| Crystal | Space group | Functional | B0 [GPa] | experiment |
|---|---|---|---|---|
| orthorhombic ZrSnTe₄ | Cmc2₁ | r2SCAN meta-GGA | 18 | - |
| trigonal LiRhBi₂ | P-3m1 | r2SCAN meta-GGA | 46 | - |
| cubic NdTe | Fm-3m | DFT (PBEsol) | 66 | - |
| tetragonal Sr₁₅BiGe₁₆O₄₈ | I4mm | r2SCAN meta-GGA | 185 | - |
| orthorhombic PbMgF₄ | Cmc2₁ | r²SCAN+rVV10 | 74 | - |
| AcHf2N3 | P63/mmc | r2SCAN meta-GGA | 186 | - |
| ZnTiTa2O8 | P2 | r2SCAN meta-GGA | 193 | - |
| trigonal TiO₂ | P3₂21 | r2SCAN meta-GGA | 7 | TiO2 (rutile, P42/mnm): bulk modulus = 206 GPa |
| orthorhombic BaPtSn | Pnma | r2SCAN meta-GGA | 65 | - |
| tetragonal ordered Hg₀.₅Cd₀.₅Te | I-42d | r²SCAN+rVV10 | 43 | - |
| orthorhombic Sc₂Ta₃Ge₄ | Pnma | r2SCAN meta-GGA | 154 | - |
| HoIG (Ho₃Fe₅O₁₂) | - | r²SCAN+U | 171 | - |
| triclinic Tl₁₆Hg₇TcTe₁₆ | P1 | r2SCAN meta-GGA | 14 | - |
| orthorhombic GeF₂ | P2₁2₁2₁ | r2SCAN meta-GGA | 13 | - |
| monoclinic Sr₃Ge₂O₇ | P2₁/c | r²SCAN+rVV10 | 77 | - |
| cubic AcTe | Fm-3m | DFT-LDA | 63 | - |
| monoclinic Sc₄C₂I₅ | C2/m | r²SCAN+rVV10 | 34 | - |
| trigonal CaMg₂Bi₂ | P-3m1 | r²SCAN+rVV10 | 40 | bulk modulus = 37 GPa (synchrotron XRD in a diamond anvil cell) |
| Zr2Ni3Rh3 | Pmmm | r2SCAN meta-GGA | 202 | - |
| tetragonal ZnCN₂ | I-42d | r²SCAN+rVV10 | 81 | - |
| perovskite DyCrO₃ | - | r2SCAN meta-GGA | 212 | - |
| BiInS2 | R-3m | r²SCAN+rVV10 | 42 | - |
| Ba2CaBi2 | Cmc21 | r²SCAN+rVV10 | 26 | - |
| orthorhombic Ba₂Sr₂Au₃ | Cmcm | r2SCAN meta-GGA | 26 | - |